Fe<sub>2</sub>CoGe [P4/mmm, #123]
functional: DFT-r2SCAN
V/N: 12.2 Å^3/atom

Ni<sub>3</sub>ZnSi<sub>2</sub> [P6/mmm, #191]
functional: MACE-MPA-0 (machine-learned potential)
V/N: 13.4 Å^3/atom

Zr<sub>2</sub>Al [I4/mcm, #140]
functional: PET-MAD-S 1.6 (machine-learned potential)
V/N: 21.3 Å^3/atom

SrMgCu<sub>2</sub>Si<sub>2</sub> [P-3m1, #164]
functional: DFT-PBEsol
V/N: 17.8 Å^3/atom

CsPbCO<sub>3</sub>F [P-6m2, #187]
functional: DFT-r2SCAN
V/N: 18.1 Å^3/atom
experiment: volume = 18.35 Å³/atom (293 K, diffraction)

CsRbSrS<sub>2</sub>O<sub>8</sub> [R3m, #160]
functional: r2SCAN+D3(BJ)
V/N: 15.5 Å^3/atom

Ba<sub>2</sub>PdSe [R-3m, #166]
functional: MACE-MPA-0 (machine-learned potential)
V/N: 36.4 Å^3/atom

zinc-blende InSb [F-43m], +4.5% biaxial strain in the (111) plane
functional: TPSS
V/N: 38.2 Å^3/atom
experiment: unstrained InSb (F-43m): volume = 33.98 Å³/atom (diffraction)

Se<sub>4</sub>O<sub>9</sub> [R-3, #148], -3% biaxial strain in the (0001) plane
functional: rVV10
V/N: 12.4 Å^3/atom

MgScHf [P3m1, #156]
functional: DFT-PBEsol
V/N: 22.5 Å^3/atom

InAlGa2O6 [Cm]
functional: MACE-MPA-0+D3(BJ) (machine-learned potential)
V/N: 11.2 Å^3/atom

Ti<sub>6</sub>RuTe<sub>2</sub> [P-62m, #189]
functional: DFT-r2SCAN
V/N: 17.8 Å^3/atom